Simulation summary

When unstrained PbO (Pbcm) is measured, the volume is 19.22 Å³/atom (diffraction). Within r2SCAN+rVV10, orthorhombic lead monoxide (biaxial ε_∥ = +1.2%, (100) plane) is found to have a volume of 19.6 Å³ per atom. Ga₃AlN₄ [P3m1] was studied in DFT (r2SCAN), where its volume equals 11.2 Å³ per atom. Within HSEsol, Ni₆CuAgGa₄ [I4/mmm] is found to have a density of states within about 0.4 eV of the Fermi level of 0.317 states/eV per atom. Within DFT (PBEsol), Ni₂In₃Bi [Fmm2] (remark: without LO-TO splitting) is found to have a highest zone-center phonon frequency of 186 cm⁻¹. Within DFT (r2SCAN), Ru₆Al₄SiGe [C2/m] (+1% strain applied along the [100] axis) is found to have a reflectance at 589 nm of 25.05 %, a refractive index at 589 nm of 2.361, an extinction coefficient at 589 nm of 1.142, a refractive index at 193 nm of 2.634 and an extinction coefficient at 193 nm of 1.167. Within sX-LDA, ScSi2 [Cmcm] is found to have a calculated band gap of 0.00 eV. Within DFT (r2SCAN), a 2D slab of ScGeBiTe₄ (biaxially strained in plane by +1.5%) is found to have a hole mass (harmonic mean over directions) of 0.547 m_e, an energy relative to the unstrained cell of 3.173 meV/atom and a mean in-plane stress, positive in tension of 1.603 N/m. Within r2SCAN+D3(BJ), TaS2 [Pa-3] is found to have a density of states within about 0.4 eV of the Fermi level of 0.814 states/eV per atom and an energy relative to the P42/mnm structure of 272.3 meV/atom.